Calculated properties

DFT-HSE06 predicts that lead tin oxide (PbSn3O8) [P-3m1] has a calculated band gap of 2.79 eV.
DFT-HSE06 predicts that CaTh(PO4)2 [Pc] has a calculated band gap of 6.72 eV.
r2SCANh predicts that Zn7AuTa16O48 [C2/m] has a calculated band gap of 1.94 eV.
DFT-HSE06 gives gadolinium oxide (Gd2O5) [C2/m] a calculated band gap of 2.36 eV.
r2SCAN+rVV10 gives cubic perovskite CdCsBr3 [Pm-3m] a calculated band gap of 1.45 eV. In experiments on CdCsBr3 (P63/mmc), the optical gap is 4.1 eV (experimental value quoted from earlier work).
PBE0 predicts that barium strontium zinc oxide (Ba23Sr6ZnO30) [P1] has a calculated band gap of 4.36 eV.
DFT-HSE06 gives CsAs3O6 [P1] a calculated band gap of 5.50 eV.
DFT-r2SCAN gives the Mn-Bi compound Mn9Bi8 [P-6m2] a calculated band gap of 0.00 eV.
r2SCAN+rVV10 gives barium silver thorium telluride (Ba2Ag2ThTe5) [C2/m] a calculated band gap of 0.84 eV.
HSEsol predicts that In16GeTe7S16 [Cmm2] has a calculated band gap of 1.48 eV.
DFT-r2SCAN gives Ba4Sb2O [P4/nmm] a calculated band gap of 0.66 eV.
DFT-HSE06 gives Sn15MoGe8Si7As [P1] a calculated band gap of 0.25 eV.
DFT-r2SCAN predicts that palladium thallium antimonide (Pd4TlSb12) [Im-3] has a calculated band gap of 0.00 eV.
r2SCAN+rVV10 predicts that GaTeBr [Pnnm] has a calculated band gap of 2.42 eV.
DFT-HSE06 predicts that TiDy10Si9O34 [Cm] (remark: 4f levels left out) has a calculated band gap of 4.90 eV.
DFT-HSE06 gives LiMn14S14I [I-4] a calculated band gap of 3.41 eV.